Calculated properties

1. Ga2AlPSb2 (P1), As-for-Sb substitution (AsSb) (site 4 of 4), substitution level 1/12: HSE06 theoretical widest gap near the Fermi level 0.929 eV, theoretical gap between filled and empty levels 0.929 eV
2. LuAgTe2 (P-3m1), Se-for-Te substitution (SeTe), substitution level 1/18: HSEsol theoretical widest gap near the Fermi level 1.121 eV, theoretical gap between filled and empty levels 1.121 eV
3. Ga5Al2Sb7 (R3m): r²SCAN+rVV10 theoretical widest gap near the Fermi level 0.653 eV, theoretical gap between filled and empty levels 0.653 eV
4. MgCd5Se2Te4 (P3m1): DSH theoretical widest gap near the Fermi level 1.682 eV, theoretical gap between filled and empty levels 1.682 eV
5. CaZnTeO5 (C2/c), Cd substituting for Zn, 1 in 4: LDA theoretical widest gap near the Fermi level 1.750 eV, theoretical gap between filled and empty levels 1.750 eV
6. Ga6P4AsSb (Pm), Te substituting for As, 1 in 4: HSE06 theoretical widest gap near the Fermi level 1.073 eV, theoretical gap between filled and empty levels 0.000 eV
7. PtNi3O6 (R3), Co-for-Ni substitution (CoNi) (site 3 of 3), substitution level 1/12: HSE06 (remark: doubtful: the run may have ended in a false, metastable or unconverged electronic or spin state) theoretical widest gap near the Fermi level 0.382 eV, theoretical gap between filled and empty levels 0.000 eV, largest spin moment on one atom 1.705 μB
8. InGaAlSb3 (Cm), Ge-for-Sb substitution (GeSb) (next to 1 Al, 1 Ga and 2 In), substitution level 1/18: HSE06 theoretical widest gap near the Fermi level 0.881 eV, theoretical gap between filled and empty levels 0.000 eV
9. BCTSe (Ama2), Pb-for-Sn substitution (PbSn), substitution level 1/4: HSE06 (remark: doubtful) theoretical widest gap near the Fermi level 1.229 eV [observed: undoped BaCu2SnSe4 (Ama2): band gap 1.72 eV (powder)]
10. CuI, neutral I-on-Cu antisite in a sheet, 36-atom cell: HSE06 (remark: doubtful: a label or description may not fit the structure that was computed) theoretical widest gap near the Fermi level 2.035 eV, net spin moment of the cell 2 μB, largest spin moment on one atom 0.588 μB
11. Pb2CoTeO6 (C2/m): HSE06 theoretical widest gap near the Fermi level 3.331 eV, theoretical gap between filled and empty levels 3.331 eV, largest spin moment on one atom 2.712 μB [observed: Pb2CoTeO6 (P21/c): ordered moment 2.43 μB (for Co, at 5 K, by neutron diffraction, on a powder)]
12. calcium squarate (I41/amd), neutral vacant O site (VO), cell size N_atoms = 36: DSH theoretical widest gap near the Fermi level 5.200 eV, theoretical gap between filled and empty levels 5.200 eV